Task: estimate the rev-vdW-DF2 result for potassium chloride (KCl).
Answer: calculated least direct gap 5.05 eV
Measurements on it find a band gap of 8.1 eV (threshold of recombination-luminescence excitation).

Q: What does BEEF-vdW give for RbY(TeO3)2 (space group Pnma)?
A: The volume is 19.8 Å³/atom.
Experiment gives it a volume of 17.90 Å³/atom (298 K, diffraction).

Q: What does revPBE+D3 give for D022 vanadium trialuminide?
A: The magnetic moment is 0.00 μB/atom.

Task: estimate the DFT (PBEsol) result for beta-iron monoboride.
Answer: elastic constant C33 556 GPa, elastic constant C44 218 GPa and elastic constant C66 216 GPa

Task: estimate the PBE0 result for cubic scandium oxide.
Answer: calculated band gap 6.47 eV
As measured, Sc2O3 (Ia-3) has a band gap of 6.3 eV.

Q: What does r2SCANh give for inverse spinel cobalt ferrite (space group Imma)?
A: The spin moment of Co is 2.56 μB and the spin moment of Fe is 3.94 μB.

Task: estimate the BLYP result for scheelite-type BaMoO4 (space group I41/a).
Answer: formation energy -2.75 eV/atom
When BaMoO4 (I41/a) is measured, the formation enthalpy is -1548 kJ/mol (scheelite, tetragonal, powder, 298.15 K, solution calorimetry).

Task: estimate the revPBE result for wolframite-type indium niobate.
Answer: isotropic shear modulus 54.7 GPa, isotropic Young's modulus 146 GPa, isotropic Poisson's ratio 0.339, elastic constant C11 228 GPa, elastic constant C12 118 GPa and elastic constant C13 126 GPa

Q: What does BEEF-vdW give for PrNi (space group Cmcm)?
A: The lattice constant a is 3.879 Å, the lattice constant b is 10.726 Å and the lattice constant c is 4.407 Å.
When it is measured, a = 3.831, b = 10.543, c = 4.369 Å (diffraction, on the paper's own axes).

Task: estimate the BEEF-vdW result for Ni2NbSn (space group Fm-3m).
Answer: lattice constant a 6.224 Å
When it is measured, a = 6.162 Å (AlCu2Mn type, powder).

Task: estimate the DFT (r2SCAN) result for Bi2Mo2O9 (space group P21/c).
Answer: lattice constant a 11.875 Å, lattice constant b 10.834 Å, lattice constant c 16.846 Å and cell angle β 134.59 degrees

Q: What does revPBE give for CdCl2-type ferrous chloride (remark: it relaxed far from the starting structure)?
A: The spin moment of Fe is 3.52 μB.
In the lab, it shows an ordered moment of 4.2 μB (for Fe, 4.2 K).

Q: What does revTPSS give for molybdenum borocarbide (Mo2BC) (space group Cmcm)?
A: The longitudinal speed of sound is 8.33 km/s, the transverse speed of sound is 4.80 km/s and the Debye temperature is 728 K.
As measured, it has a Debye temperature of 529 K (orthorhombic, polycrystal, calorimetric, computed per mole of Mo atoms, not per all atoms).

Task: estimate the r2SCAN0 result for marcasite-type RuAs2 (space group Pnnm).
Answer: calculated band gap 1.70 eV
Experimentally, RuAs2 (Pnnm) has a band gap of 0.69 eV (powder, temperature-dependent resistivity).

Task: estimate the r2SCAN-L result for cesium bismuth bromide perovskite.
Answer: calculated least direct gap 2.76 eV
When Cs3Bi2Br9 (P-3m1) is measured, the optical gap is 2.6 eV (trigonal layered perovskite derivative, powder, UV-vis diffuse reflectance).

Q: What does r2SCAN0 give for KH3Se2O6 (space group Pbcn)?
A: The lattice constant a is 16.082 Å, the lattice constant b is 6.228 Å and the lattice constant c is 6.307 Å.

Q: What does revTPSS give for ZrMo2 Laves phase?
A: The formation energy is -0.12 eV/atom.
Measurements on it find a formation enthalpy of -17.4 kJ/mol (powder, high-temperature direct synthesis calorimetry).

Task: estimate the G0W0@r2SCAN, plus r2SCAN's shift by spin-orbit coupling result for cubic CsSnCl3 (space group Pm-3m) (on the r2SCAN+rVV10 structure).
Answer: calculated band gap 1.52 eV
Measurements on it find a band gap of 2.83 eV (cubic perovskite, powder, 300 K, UV-visible diffuse reflectance).

Task: estimate the revTPSS result for cubic Laves phase cerium dialuminide.
Answer: spin moment of Ce 0.77 μB
In the lab, it shows an ordered moment of 0.63 μB (for Ce, average ordered moment, modulated structure).

Q: What does DFT (PBEsol) give for CrB-type nickel monoboride?
A: The lattice constant a is 2.892 Å, the lattice constant b is 7.311 Å and the lattice constant c is 2.971 Å.
In the lab, it shows a = 2.93 Å (oC8, on the paper's own axes).

Q: What does DFT (r2SCAN) give for α-manganese molybdate (space group C2/m)?
A: The cohesive energy is 5.51 eV per atom.

Q: What does diffusion Monte Carlo give for aluminum arsenide (AlAs) (on the r2SCAN structure)?
A: The cohesive energy is 3.82 eV per atom.
When it is measured, the cohesive energy is 178 kcal/mol.

Q: What does RPBE give for Li2PbGeS4 (space group I-42m)?
A: The lattice constant a is 6.572 Å and the lattice constant c is 8.295 Å.
In experiments on Li2PbGeS4 (I-42m), a = 6.522, c = 7.76 Å.

Q: What does HSE06+D3 give for D019 Mn3Ge?
A: The magnetic moment is 1.02 μB/atom.
Measurements on Mn3Ge (D0_22, I4/mmm) find a saturation moment per atom of 0.23 μB (298 K, composition Mn3.4Ge).

Task: estimate the DFT (r2SCAN) result for YB6 (space group Pm-3m).
Answer: isotropic shear modulus 86.3 GPa, isotropic Young's modulus 223 GPa, isotropic Poisson's ratio 0.293, elastic constant C11 482 GPa, elastic constant C12 28.6 GPa and elastic constant C13 28.6 GPa
Measurements on YB6 (Pm-3m) find a Young's modulus of 383 GPa.

Q: What does BLYP give for ZnSO4·7H2O (space group P212121)?
A: The isotropic shear modulus is 10.9 GPa, the isotropic Young's modulus is 27.9 GPa, the isotropic Poisson's ratio is 0.286, the elastic constant C11 is 35.4 GPa, the elastic constant C12 is 16.9 GPa and the elastic constant C13 is 15.1 GPa.

Task: estimate the vdW-DF2 result for alpha-cesium chloride.
Answer: lattice constant a 4.214 Å
In experiments on it, a = 4.11 Å (CsCl type, 298 K).

Q: What does B3LYP give for beryllium silicate (Be2SiO4) (space group R-3)?
A: The lattice constant a is 12.512 Å and the lattice constant c is 8.281 Å.
In experiments on Be2SiO4 (R-3), a = 12.45, c = 8.23 Å (phenakite).

Q: What does revPBE+D3 give for LaPdBi (space group F-43m)?
A: The lattice constant a is 6.827 Å.
Experimentally, it has a = 6.82 Å.

Q: What does PBE0 give for chalcopyrite zinc germanium phosphide (space group I-42d) (remark: the highest of several in any direction)?
A: The LO phonon at Γ is 415 cm⁻¹.

Q: What does DFT (r2SCAN) give for triclinic copper tungstate?
A: The formation energy is -1.80 eV/atom.
Experimentally, CuWO4 (P-1) has a formation enthalpy of -1105 kJ/mol (298 K).

Q: What does BEEF-vdW give for laurite (ruthenium disulfide)?
A: The volume is 15.3 Å³/atom.
In experiments on it, the volume is 14.72 Å³/atom (diffraction).